| Crystal | Space group | System | Method | Remark | Result | expt. |
|---|---|---|---|---|---|---|
| Cd7S5Se2 | R3m | - | MACE-MPA-0 (machine-learned potential) | - | elastic modulus C44 11.82 GPa; Poisson's ratio (Voigt–Reuss–Hill average) 0.367; longitudinal wave velocity of the polycrystalline aggregate 3.701 km s⁻¹; shear sound speed (polycrystalline) 1.695 km s⁻¹; elastic Debye temperature θ_D 188.7 K | - |
| Na2FeCoAs2 | P-4m2 | - | PET-OMat-S (machine-learned potential) | without LO-TO splitting | highest optical phonon frequency at Γ 280 cm-1 | - |
| ScVC2 | R-3m | +2.4% biaxial strain in the (10-10) plane, other dimensions held | PBE | - | average nearest-neighbor distance 2.164 Å; distance from vanadium to the closest atom in its first coordination shell 2.117 Å; distance from V to its farthest first-shell neighbor 2.149 Å | - |
| Ni7Pt | Fm-3m | - | WC | - | D(E) averaged from about 0.2 eV below to about 0.2 eV above E_F 1.638 states/eV per atom; spin polarization near the Fermi level -76.49 %; highest spin magnetic moment among all atomic sites 0.787 μ_B | - |
| ScSi2TaO8 | I-4m2 | biaxially strained by -0.75% in the (110) plane | PBEsol | - | softest optical mode frequency at q = 0 (negative if unstable) 128.2 cm-1; orientationally averaged electronic relative permittivity ε_r,∞ 4.379; direction-averaged n(0) 2.093 | - |
| ordered PdNiGe0.5Si0.5 | P-6m2 | - | LDA | - | D(E) averaged from about 0.2 eV below to about 0.2 eV above E_F 0.560 states/eV per atom | - |
| Sc3CoC4 | Immm | - | SevenNet-0 (machine-learned potential) | - | atomic volume 11.2 Å³ per atom | volume = 11.11 Å³/atom (293 K, diffraction) |
| trisodium antimonide | Pmm2 | ε_[010] = +2.4%, uniaxial | r²SCAN | doubtful | D(E) averaged from about 0.2 eV below to about 0.2 eV above E_F 0.215 states/eV per atom; mean carrier speed at the Fermi energy 7.018 10⁵ m/s | - |
| In2Ga5P2Sb5 | Cm | on the lattice of In2Ga5As2Sb5 | PBE+D4 | - | calculated E_g 0.00 eV | - |
| BaZrSb6 | C2/m | ε_biax = +2.4% in the (001) plane, all other strains zero | PBE | - | average nearest-neighbor distance 2.999 Å; distance from antimony to the closest atom in its first coordination shell 2.874 Å; distance from Sb to its farthest first-shell neighbor 3.068 Å | - |
| Ru2IrNiSi8 | P2/m | - | rev-vdW-DF2 | - | D(E) averaged from about 0.4 eV below to about 0.4 eV above E_F 0.423 states/eV per atom | - |
| Sr3HfTi2O9 | P4/mmm | applied [100]–[001] shear of +4.5% | PBE | doubtful: the cell may not be fully relaxed | average nearest-neighbor distance 2.128 Å | - |
| GaPb3 | Fm-3m | - | PBE | - | D(E) averaged from about 0.2 eV below to about 0.2 eV above E_F 0.636 states/eV per atom | - |
| PtSTe | Cm | - | PBE+D3(BJ) | - | atomic volume 21.2 Å³ per atom | - |
| Fe4SeTe3 | P-6m2 | - | PET-OMat-S (machine-learned potential) | - | bulk modulus B 31 GPa | - |
| zinc-blende manganese monoantimonide | - | - | PBEsol | - | crystallographic density D_x 5.246 g/cm3; average nearest-neighbor distance 2.629 Å; a 6.071 Å; minimum distance from Mn to any other atom 2.629 Å | MnSb (hexagonal, P63/mmc): density = 6.9 g/cm³ (298 K) |
| wadsleyite (dimagnesium silicate) | Imma | - | LAK | - | calculated E_g 5.71 eV | Mg2SiO4 (forsterite, Pnma): band gap = 8.8 eV (298 K, approximate value) |
| TaWN2 | Cm | +0.8% biaxial strain in the (001) plane | PBEsol | - | calculated E_g 0.00 eV | - |
| Tl2PbSe3 | P-1 | keeping the Tl2SnSe3 lattice | LDA | - | D(E) averaged from about 0.4 eV below to about 0.4 eV above E_F 0.367 states/eV per atom | - |
| VTiO4 | Cmmm | - | PBE | - | D(E) averaged from about 0.2 eV below to about 0.2 eV above E_F 0.484 states/eV per atom; spin polarization near the Fermi level 99.97 %; highest spin magnetic moment among all atomic sites 0.786 μ_B | - |
| ScHf3Al12 | P4mm | ε_[001] = -3%, uniaxial | SevenNet-l3i5 (machine-learned potential) | - | atomic volume 17.1 Å³ per atom | - |
| IrCuAl2 | P4/mmm | - | LDA | - | formation enthalpy -0.56 eV atom⁻¹ | - |
| WNbS3Se | - | atomically thin sheet, uniaxial strain of +1.5% in the sheet plane, transverse to the shortest primitive vector, no Poisson relaxation | PBE | - | D(E) averaged from about 0.2 eV below to about 0.2 eV above E_F 0.504 states/eV per atom; ΔE vs. the undeformed cell 2.230 meV/atom; uniaxial stress (tension positive) 1.692 N/m | - |
| TiPS3 | R-3 | - | HSE06 | doubtful: a missing or small moment may come from starting with too little spin, or none | highest spin magnetic moment among all atomic sites 0.000 μ_B | - |